DFT results

| Formula | Space group | System | Functional | Calculated band gap [eV] | experiment |
|---|---|---|---|---|---|
| Hf₂Co₁₇ | R-3m, No. 166 | - | r2SCAN meta-GGA | 0.0 | - |
| MgSi12C12 | P3m1 | - | HSE06 hybrid DFT | 2.1 | - |
| YNb₂N₄ | Cmcm, No. 63 | - | r2SCAN meta-GGA | 0.0 | - |
| Li₃Nb₃MoRu₄Ge₄ | Cm, No. 8 | - | HSE06 hybrid DFT | 0.7 | - |
| HgSiSb₂ | I-42d, No. 122 | - | HSE06 hybrid DFT | 0.0 | - |
| InTe | P6₃/mmc, No. 194 | - | HSE06 hybrid DFT | 1.0 | InTe (P63/mmc): band gap 1.8 eV (film, 2 layers, scanning tunnelling spectroscopy) |
| Na₂Cu₂SeS | Pmmn, No. 59 | - | HSE06 hybrid DFT | 1.4 | - |
| Ba₂C₁₂HF | P-6m2, No. 187 | - | r2SCAN meta-GGA | 0.0 | - |
| CaHf6TiCo6PtSb7As | R3m | - | HSE06 hybrid DFT | 0.4 | - |
| ordered Mg₀.₅Cd₀.₅ | P4/mmm, No. 123 | - | GGA-PBEsol | 0.0 | - |
| Ca₂Ge₇O₁₆ | P-4b2, No. 117 | - | HSE06 hybrid DFT | 5.1 | optical gap 5.5 eV (powder, diffuse reflectance) |
| CrF2 | P21/c | - | HSE06 hybrid DFT | 4.0 | - |
| MgHgSn₂P₄ | I-4, No. 82 | - | DD-r2SCANH with spin-orbit coupling | 1.4 | - |
| FrH | Fm-3m, No. 225 | - | DD-r2SCANH with spin-orbit coupling | 4.0 | - |
| MnNi₄Al₂Si | R-3m, No. 166 | - | r2SCAN meta-GGA | 0.0 | - |
| Ba₉Cd₄Sb₈Te | Pbam, No. 55 | - | r2SCANh | 0.7 | - |
| Bi₂Se₂S | R-3m, No. 166 | - | HSE06+D3 | 0.6 | - |
| ordered Mg₀.₅Zn₀.₅O | P3m1, No. 156 | - | HSE06 hybrid DFT | 3.5 | Mg0.5Zn0.5O (alloy): band gap 4.5 eV (film) |
| K₃TeSe₂Cl | Amm2, No. 38 | - | DD-RSH-CAM with spin-orbit coupling | 2.7 | - |
| ThRhPt₂ | P4/mmm, No. 123 | no spin | r2SCAN+rVV10 | 0.0 | - |
| Sb₂TeSe₂ | P-3m1, No. 164 | - | G0W0 with spin-orbit coupling | 0.7 | - |
| Lu2CrTh3O12 | P-42m | - | HSE06 hybrid DFT | 3.4 | - |
| InTiNbO₆ | P4₂nm, No. 102 | - | HSE06 hybrid DFT | 3.7 | - |
| Be₂Nb₂O₇ | C2/c, No. 15 | - | HSE06 hybrid DFT | 4.3 | - |